How well do first-principles methods describe BaMgAsF (P4/nmm)?

Lattice constant a
- expt.: 4.386 Å (LaOAgS-type (1111) tetragonal, 293 K, powder XRD)
- calculated, HSE06 hybrid DFT: 4.393 Å
- calculated, r2SCAN meta-GGA: 4.397 Å

Lattice constant c
- expt.: 9.592 Å (LaOAgS-type (1111) tetragonal, 293 K, powder XRD)
- calculated, HSE06 hybrid DFT: 9.645 Å
- calculated, r2SCAN meta-GGA: 9.605 Å